| compound | space group | case | functional | remark | result | experiment |
|---|---|---|---|---|---|---|
| Al2 P1 Sb1 | R3m | - | DFT (PBEsol) | - | calculated direct gap Eg,dir 0.362 eV | - |
| Al3 As2 P1 | P3m1 | - | DFT (PBEsol) | - | calculated direct gap Eg,dir 2.100 eV | - |
| O4 Si1 Sn1 | Cmmm | - | GW (G0W0 from PBE) | - | calculated direct gap Eg,dir 4.145 eV | - |
| Hg6 S5 Te1 | P3m1 | - | PBE0 | doubtful: the run may have ended in a false, metastable or unconverged electronic or spin state | calculated direct gap Eg,dir 0.756 eV | - |
| pyrargyrite (silver orthothioantimonite) | - | - | HSE06@PBE | - | calculated direct gap Eg,dir 1.560 eV | - |
| Al3 In1 P4 | Amm2 | under uniaxial strain of +0.75% in the [100] direction | HSE06@PBE | - | calculated direct gap Eg,dir 2.233 eV | - |
| Al3 B1 N4 | P-43m | - | r2SCAN+D4 | - | calculated direct gap Eg,dir 3.977 eV | - |
| SnSSe | - | sheet | HSEsol | - | calculated direct gap Eg,dir 1.263 eV | - |
| LAH | P-43m | (110) biaxial strain, ε∥ = +1.5%, ε⊥ = 0 | HSE06@PBE | - | calculated direct gap Eg,dir 6.486 eV | - |
| disilicon dinitride oxide | Cmc21 | (010) biaxial strain, ε∥ = +2.4%, ε⊥ = 0 | PBE0@PBE | - | calculated direct gap Eg,dir 6.770 eV | - |
| wurtzite CdS | P63mc | - | HSE06@PBE | - | calculated direct gap Eg,dir 2.135 eV | band gap = 2.42 eV (bulk) |
| S2 Sc2 Se1 | P-3m1 | - | r2SCAN+rVV10 | - | calculated direct gap Eg,dir 1.779 eV | - |
| Ba1 O6 Pb1 Zr2 | Pmm2 | under uniaxial strain of +1.6% in the [001] direction | GW (G0W0 from PBEsol) | - | calculated direct gap Eg,dir 4.793 eV | - |
| yttrium monoaluminate | R32 | - | HSEsol | - | calculated direct gap Eg,dir 5.800 eV | - |
| NaLiAg2In4S8 | C2 | +1.5% biaxial strain in the (001) plane | HSE06@PBE | - | calculated direct gap Eg,dir 2.176 eV | - |
| Ge3 Si1 | P3m1 | - | HSE06 hybrid DFT | - | calculated direct gap Eg,dir 0.596 eV | - |
| Mg2Si | Fm-3m | - | DFT (PBE) | - | calculated direct gap Eg,dir 1.852 eV | smallest direct gap = 2.17 eV |
| paraelectric LN | - | at p = 16 GPa | GLLB-SC | - | calculated direct gap Eg,dir 5.271 eV | LiNbO3 (R3c) at ambient pressure: smallest direct gap = 3.8 eV (single crystal, optical absorption) |
| AlB7N8 | Cmm2 | - | HSE06@PBE | - | calculated direct gap Eg,dir 5.439 eV | - |
| Cd3 Mg2 Se1 Te4 | Cm | under uniaxial strain of -1.5% in the [010] direction | PBE0@PBE | - | calculated direct gap Eg,dir 2.444 eV | - |
| Al3 As1 Ga3 P5 | P3m1 | (0001) biaxial strain, ε = -0.5% | HSE06@PBE | - | calculated direct gap Eg,dir 2.293 eV | - |
| Ga1 In1 Mg1 O4 | R3m | - | revPBE | - | calculated direct gap Eg,dir 2.340 eV | - |
| antimony(III) sulfide | - | two-dimensional (2D) nanosheet, biaxially strained in plane by -2% | PW91 | - | calculated direct gap Eg,dir 1.410 eV | - |
| Na2FeO4 | Cmcm | spins alternating (001) planes | HSE06 hybrid DFT | - | calculated direct gap Eg,dir 3.212 eV; maximum site-projected spin moment 1.515 μ_B | - |
| BaAlSiH | P3m1 | - | optB88-vdW | - | calculated direct gap Eg,dir 1.219 eV | - |
| AlInGa6As8 | I-42m | -1% uniaxial strain along [100] | HSE06@PBE | - | calculated direct gap Eg,dir 1.451 eV | - |
| O5 Sn1 W1 | Amm2 | - | DFT (PBEsol) | doubtful: the gap is so narrow that the bands may be crossed or inverted | calculated direct gap Eg,dir 0.498 eV | - |
| Mg1 Se4 Zn3 | P3m1 | - | DFT (PBE) | - | calculated direct gap Eg,dir 1.337 eV | - |
| rocksalt rubidium fluoride | Fm-3m | - | GW (G0W0 from LDA) | - | calculated direct gap Eg,dir 9.027 eV | band gap = 10.3 eV |
| Ge2 Se1 Te1 | R-3m | - | DFT (PBEsol) | - | calculated direct gap Eg,dir 0.238 eV | - |
| low clinoenstatite magnesium metasilicate | - | - | DFT (PBEsol) | - | calculated direct gap Eg,dir 4.678 eV | MgSiO3 (enstatite, Pbca): band gap = 8.8 eV (300 K, normal-incidence specular reflectance) |
| high tridymite (silicon dioxide) | - | - | PBE+D3(BJ) | - | calculated direct gap Eg,dir 6.716 eV | SiO2 (P42/mnm): optical gap = 8.75 eV (single crystal, 290 K, optical absorption threshold) |